Formula; Symmetry; Functional; Mean atomic volume [Å³/atom]; measured
defect chalcopyrite HgGa2S4; I-4; r²SCAN; 22.9; volume = 22.21 Å³/atom (diffraction)
HfZrC; Imma; r²SCAN; 16.9; -